First-principles data

gas-phase reaction In(CH3)3 + HCl → In(CH3)2Cl + CH4 by r²SCAN-D4//ωB97X-D3(BJ) (remark: the same calculation in ωB97M-V missed its lab check on activation energies) => ΔH‡(298 K) relative to separated reactants on the singlet surface -11.7 kJ/mol
orthorhombic LuAlB4 (Pbam, no. 55), c < a < b setting by r2SCAN meta-GGA => a 5.884 Å, unit-cell parameter b 11.402 Å, lattice parameter c 3.493 Å [measured: a = 5.905, b = 11.444, c = 3.51 Å (single crystal, 298 K, single-crystal X-ray diffraction, on the paper's own axes)]
dissociative electron attachment to gas-phase Sc(OH)3 producing Sc(OH)2⁻ and OH by CCSD(T)//ωB97X-D3(BJ) (remark: not checked against measurements) => reaction threshold energy from thermochemistry at 0 K 4.75 eV
aqueous cleavage of the Si-O bond of Si(OH)-O at a bridgehead of the cage Si(OSiH2O)3SiH (a cluster model of SiO2) by HF, associative pathway, 3 additional explicit waters, etchant concentration 1 mol/L by ωB97M-V/SMD//B3LYP-D4 (remark: this method missed its lab check; the change with temperature is unreliable) => largest free energy barrier at 80 °C measured from the reactants or any preceding minimum 68.2 kJ/mol, base-10 logarithm of the per-bond Eyring rate in s⁻¹ at 80 °C and an etchant concentration of 1 mol L⁻¹ 2.8
wurtzite GaN with Mg on 25% of the cation sites and Zr on 25% of the cation sites, stress-free, one quasi-random Ga24Mg12Zr12N48 cell by DFT-LDA (remark: not checked against measurements) => stiffened longitudinal acoustic velocity along c 6.50 km s⁻¹
free-standing (110) slab of tetragonal (P42/nmc) HfO2 with 2 cation layers, hkl relative to a 3.6 Å × 3.6 Å × 5.2 Å cell, unpassivated, symmetry enforced by r²SCAN+rVV10 (remark: not checked against measurements; keeps its phase only while its symmetry is held; the k-mesh can miss a band edge) => electron affinity E_vac − EC (bulk EC, avg. of both faces) 2.50 eV
cubic iridium (Fm-3m, no. 225), surface step with line direction [011] on the (100) plane, unreconstructed monatomic step, vicinal (11 -1 1) surface, terrace width 14.9 Å, averaged over Ir atoms with coordination number 8 (cutoff 3.25 Å) by DFT (PBEsol) => displacement Δz from the ideal bulk site along the outward normal of the vicinal surface -0.10 Å, average bond length change relative to bulk -1.5 %, mean energy of the filled d states (EF set to zero) -2.97 eV
YCuIn (P-62m), r2SCAN structure by LAK + Boltzmann transport with a constant mean free path (remark: the same calculation in r2SCAN missed its lab check; so anisotropic that a polycrystal's value can lie far from the mean) => 295 K Hall concentration (unsigned, from the mean Hall coefficient) 0.839 ×10²² cm⁻³, Hall mobility per nm of mean free path at 295 K 3.81 cm2/V·s
e + CH2FCF3 → F + CH2FCF2+ + 2e (dissociative ionization, gas phase), parent molecule: 1,1,1,2-tetrafluoroethane by CCSD(T)//ωB97X-D3(BJ) => reaction threshold energy from thermochemistry at 0 K 13.72 eV
a-InGaZnO (In:Ga:Zn = 1:1:4), O atom (bonded to 1 In, 1 Ga and 2 Zn; 3.34 Å from the defect) at an O vacancy holding two H (charge 0; as two H on metals; the missing O was bonded to 1 In and 3 Zn; nearest metals Zn at 1.9 Å, Zn at 2.1 Å, Zn at 2.3 Å, In at 2.6 Å and Zn at 3.1 Å) by LAK on r²SCAN geometries (remark: such values missed their lab check; a learned potential made the glass) => ¹⁷O quadrupolar coupling constant C_Q -1.91 MHz
W(110)/amorphous SiO2/W(110) with an excess of 1.8 O atoms nm⁻², model's 3 W atoms bonded to nine W and one O in the electrode in a stack by PBEsol on r²SCAN geometries (remark: atoms' shifts narrowly missed their lab check; one small model of the interface; the stack has a lower, rebuilt form) => average initial-state W 4f core-electron binding energy shift (ΔCEBE) from the mean line in the electrode interior 0.30 eV, minimum initial-state W 4f binding energy minus the mean value inside the electrode 0.06 eV, W 4f ΔBE (initial state, max) vs. the electrode-interior average 0.54 eV
the gas-phase ion-pair formation e⁻ + TiCl4(PH3) → TiCl3(PH3)⁺ + Cl⁻ + e⁻ by PBE0-D3(BJ)//ωB97X-D3(BJ) (remark: not checked against measurements) => reaction threshold energy from thermochemistry at 0 K 7.24 eV
SiBr3CH3 on Si-terminated TaSi2(10-12) by rev-vdW-DF2 (remark: this method missed its lab check) => adsorption energy E_ads (negative = bound) -0.52 eV, energy of formation from CH4(g), SiH4(g), HBr(g) and H2(g) -2.76 eV
beta-silicon nitride, hydrogen–phosphorus defect pair (H(i)–P(Si)), spin magnetic moments of 1 and 0 μB in charge states -1 and -2, respectively by r2SCAN meta-GGA (remark: it has rearranged away from the named sites; one charge is never the lowest (negative U); this method missed its lab check) => trap level Et − Ev (−/2−) 3.52 eV, trap depth Ec − Et (−/2−) 1.47 eV
Co at the Σ = 9 (114)[1-10] symmetric tilt grain boundary in bcc W, substitutional at W site, 1.17 solute atoms/nm² by LDA + Landauer transport (remark: the same calculation in r2SCAN missed its lab check on pure metals' clean boundaries; the functionals differ widely on the added resistance; what a magnetic solute adds depends strongly on the functional; the functionals differ on the solute's moment; may not be converged; its magnetic state is unsure) => solute-induced increase in specific grain boundary resistance 0.070 fΩ m², ASR (area-specific resistance) 1.26 fΩ m², mean electron reflection probability 55.4 %, Landauer G/A 0.4406 ×10¹⁵ S/m²
rutile titania, boron atom occupying an oxygen lattice site (B(O)) by DD-RSH-CAM (remark: an unsure finite-size correction) => zero-phonon line for hole capture in charge state +4 3.49 eV, lattice reorganization energy λ (h⁺ capture, initial q = +4) 1.22 eV, average phonon energy for hole capture in charge state +4 81 meV, Huang–Rhys factor (lower bound) for hole capture in the +4 charge state 14.9, classical hole capture barrier (q = +4) 1.06 eV, vertical emission energy for radiative hole capture by the +4 state 2.27 eV
CH3NH* → CH3* + NH* on Ni/Si-terminated NiSi(111) by optB88-vdW//rev-vdW-DF2 (remark: not checked against measurements) => energy change of the surface reaction, each species adsorbed on its own -0.93 eV
gaseous AlCpCl2, 10 Pa in 100 Pa of N2 by unimolecular rate theory on ωB97M-V//PBE0-D3(BJ) (remark: this method missed its lab check on main-group rates) => log10 of the upper limit to the total single-step unimolecular decomposition rate in s⁻¹ at 100 °C -29.3, log10 of the upper limit to the total single-step unimolecular decomposition rate in s⁻¹ at 200 °C -19.0, log10 of the upper limit to the total single-step unimolecular decomposition rate in s⁻¹ at 300 °C -12.4, log10 of the upper limit to the total single-step unimolecular decomposition rate in s⁻¹ at 400 °C -7.7, T(k_tot,upper = 0.01 s⁻¹) for one-step unimolecular decomposition 585 °C
strontium-doped ZrO2 in the polar Pca2_1 phase, Sr on 3.12% of cation sites with compensating V_O on 1.56% of O sites, stress-free, Zr31SrO63 SQS supercell, one configuration by DFT (PBEsol) (remark: not checked against measurements) => arithmetic mean of the Voigt and Reuss bulk moduli 198 GPa, VRH shear modulus 96 GPa
Y (single atom) / free-standing pristine 1L 1T-PtSe2 by RPBE on r²SCAN+rVV10 geometries (remark: the same calculation in r2SCAN+rVV10 missed its lab check) => binding strength at the deepest site, measured from the isolated atom (positive if bound) 5.26 eV
bare, unpassivated amorphous InGaZnO4, C atom (bonded to 2 H, C and Al, and to Zn of the surface) of intact adsorbed AlEt3, surface coverage 0.86 nm⁻² by HSE06 ΔSCF on r²SCAN+rVV10 geometries (remark: not checked against measurements; one small patch, and a learned potential made the glass; at best metastable, as a reacted form is lower) => ΔEB(C 1s) with C bonded to 2 H, C and Al in gas-phase AlEt3 as zero 0.85 eV
aqueous [Cu(OH)2]⁻, linear, singlet by ωB97M-V/SMD//B3LYP-D4 with 12 explicit outer waters => mean sum of IAO partial charges on the outer water molecules -0.39 e
amorphous In-Ga-Zn oxide (In:Ga:Zn = 3:1:2), O atom (bonded to 3 In; 3.98 Å from the defect) at interstitial H (charge -1; as a hydroxyl; nearest metals In at 2.7 Å, In at 2.8 Å, In at 2.8 Å, Ga at 2.9 Å and Zn at 3.3 Å) by HSE06 on r²SCAN geometries (remark: such values missed their lab check; a learned potential made the glass; it may ionize in a larger cell; metals trap two of the electrons, and in HSE06 such forms are almost never as stable as charge +1) => ¹⁷O quadrupolar coupling constant C_Q 4.70 MHz
gaseous Rh(NO), name: nitrosylrhodium by ωB97X-D3(BJ) => distance between Rh and N 1.690 Å